Simulation summary

Within BEEF-vdW, tetragonal Co₃CuAl₄ (space group P4/mmm, no. 123) (remark: doubtful: it includes the strain energy of another functional's geometry) is found to have a formation energy of -0.50 eV/atom. A neutral selenium-on-sulfur antisite defect (site 2 of 4) in trigonal Pt₅S₄Se₅Te (space group P3m1, no. 156) (45-atom supercell, referenced to the pure elements) was studied in rVV10, where its formation energy equals 0.11 eV. BiLaO3 (space group R3c) was studied in MACE-MPA-0 (machine-learned potential), where its formation energy equals -2.47 eV/atom. Within LDA, Mg2BN2Br (space group C2/c) is found to have a volume of 14.8 Å³/atom. Ni substituting for Fe in Ta2CrFe (space group Fm-3m) (1 in 8) was studied in PET-OMat-S (machine-learned potential), where its substitution energy equals 0.33 eV. Within HSE06, monoclinic Sn₂Ge₃Se₄Te(0 1 0) surface (space group Cm, no. 8) (8.2-Å-thick slab) is found to have a surface energy of 0.19 J/m2. Within PBEsol, a magnesium atom occupying a zinc lattice site (site 2 of 2) in hexagonal CdZn₂S₃ (space group P6₃mc, no. 186) (site fraction 1/16) is found to have a substitution energy of -1.20 eV. Within LDA, a neutral Cu-on-Ag antisite in AgCu6 (space group R-3) (28-atom cell) is found to have a density of states within about 0.4 eV of the Fermi level of 0.297 states/eV per atom. The (001) surface of CoCu8 (space group I4/mmm) (7.1 Å film) was studied in PBEsol (remark: doubtful), where its surface energy equals 1.94 J/m2. A neutral vacant aluminum site in hexagonal Zn₇Al (space group P6̄m2, no. 187) (48-atom supercell) was studied in LDA, where its density of states within about 0.4 eV of the Fermi level equals 0.226 states/eV per atom. In the lab, NdSF (P4/nmm) shows an optical gap of 2.6 eV (tetragonal, PbFCl type, diffuse reflectance). NdSF (space group P4/nmm) was studied in HSE06, where its calculated band gap equals 2.09 eV. Within HSE06, a neutral vacant hafnium site in orthorhombic MgHfPt₂Sb₂ (space group Fdd2, no. 43) (24-atom supercell) is found to have a calculated gap between filled and empty levels of 0.000 eV. A sheet of Ti2Sn3SSe9 (space group Cm) (2 layers) was studied in HSE03 (remark: doubtful), where its work function equals 6.06 eV. Within r2SCAN, a neutral vacant lead site (site 4 of 5) in orthorhombic Pb₅CdS₃Se₃ (space group Pmm2, no. 25) (24-atom supercell, referenced to the pure elements) is found to have a formation energy of 2.45 eV. Experimentally, WO2Cl2 (Cc) has a band gap of 2.8 eV (UV-vis diffuse reflectance). monoclinic WO₂Cl₂ (space group Cc, no. 9) was studied in GW (G0W0 from r2SCAN), where its calculated smallest direct gap equals 4.234 eV. A hafnium atom occupying a vanadium lattice site in triclinic Ag₂VAsO₆ (space group P1̄, no. 2) (site fraction 1/4) was studied in r2SCAN+D3(BJ) (remark: doubtful: it includes the strain energy of another functional's geometry), where its substitution energy equals -1.22 eV. Within PBEsol, Ru substituting for Fe (site 1 of 3) in Fe3Co5Ni2 (space group Cm) (1 in 9) is found to have a density of states within about 0.4 eV of the Fermi level of 1.273 states/eV per atom, a spin polarisation near the Fermi level of -20.50 %, a net spin moment of the cell of 44.37 μB and a largest spin moment on one atom of 2.420 μB. tetragonal AgSn₅Sb₄(1 0 0) surface (space group I4/mmm, no. 139) (9.0-Å-thick slab) was studied in HISS (remark: doubtful: it includes the strain energy of another functional's geometry), where its surface energy equals 0.37 J/m2. The (110) surface of Sc3Se (space group I-4) (7.8 Å film) was studied in N12, where its density of states within about 0.2 eV of the Fermi level equals 1.422 states/eV per atom. Within rVV10, a neutral Te vacancy in TeAsI (space group P21/m) (24-atom cell, from the pure elements) is found to have a formation energy of 1.33 eV. Experimentally, LaMnGe (P4/nmm) has an ordered moment of 2.41 μB (for Mn, 280 K, neutron powder diffraction). tetragonal LaMnGe (space group P4/nmm, no. 129) was studied in BEEF-vdW, where its density of states within about 0.4 eV of the Fermi level equals 0.897 states/eV per atom, its spin polarisation near the Fermi level equals -44.67 % and its largest spin moment on one atom equals 2.046 μB. Within r2SCAN+D3(BJ)-ATM, trigonal Mg₄Pd₂Ag₃(101̄0) surface (space group P3̄m1, no. 164) (7.8-Å-thick slab) (remark: doubtful) is found to have a density of states within about 0.2 eV of the Fermi level of 0.345 states/eV per atom. In substituting for Hg in Mg2Cd3HgTe6 (space group P3m1) (1 in 4) was studied in DSH (remark: doubtful), where its calculated widest gap near the Fermi level equals 1.142 eV, its net spin moment of the cell equals 0.000 μB and its largest spin moment on one atom equals 0.000 μB. A neutral nickel-on-chromium antisite defect in weberite-type Na₂NiCrF₇ (44-atom supercell, referenced to the pure elements) was studied in optPBE-vdW (remark: not the ground state; doubtful: it includes the strain energy of another functional's geometry), where its formation energy equals 3.90 eV.